Simulation summary

formula & symmetry & system & theory & remark & result & observed \\
\hline
AsBaGaRh$_{2}$(100) & I4mm & 8.4 Å film & HISS & doubtful: it includes the strain energy of another functional's geometry & surface energy σ 1.11 J/m2 & - \\
rock-salt dysprosium monosulfide & - & - & r2SCAN & not the ground state & volume 22.2 Å³/atom & - \\
delafossite silver aluminium oxide & R-3m & - & PBEsol & - & calculated band-gap energy 1.50 eV & band gap 3.2 eV (3-layer polytype, powder, diffuse reflectance) \\
Ag$_{2}$CoCu & Cm & Zn$_{\mathrm{Cu}}$, 1 in 9 & r2SCAN & - & density of electronic states g(E) within roughly 0.4 eV on either side of the Fermi level 0.432 states/eV per atom; spin polarization P close to the Fermi level -33.87 %; total magnetic moment per cell 17.05 μ_B; largest local spin magnetic moment μ$_{spin}$ 2.038 μ_B & - \\